Computed values

We ran DFT (PBEsol) on HfZrCSe (R3m) (remark: doubtful) and found that its resistivity ρ at 300 K is 31.1 uOhm cm. When silver aluminium telluride (I-42d) (external pressure of 8 GPa) is calculated with DFT (r2SCAN), the ΔV/V0 is -11.73 %. We ran HSE06+D3(BJ) on Mg3AlGaSe6 (R3m) (-1.5% uniaxial deformation along [1-100]) and found that its calculated band gap is 0.54 eV. When AuIn2 (Fm-3m) is measured, the volume is 22.91 Å³/atom (diffraction). When fluorite-type AuIn2 is calculated with DFT (r2SCAN), the volume is 23.7 Å³/atom. When manganese gallium nitride (Pm-3m) is calculated with DFT (PBEsol), the net magnetization is 0.56 μ_B/atom. We ran evGW0@r²SCAN on zinc metagermanate (Amm2) and found that its calculated band gap is 4.46 eV. When PbSTe (P63mc) is calculated with DFT-LDA, the formation enthalpy is -0.08 eV/atom. Experiment gives unstrained SrS (Fm-3m) a volume of 27.27 Å³/atom (diffraction). We ran DFT (r2SCAN) on NaCl-type strontium sulphide (+1.6% uniaxial deformation along [111]) and found that its volume is 27.8 Å³/atom.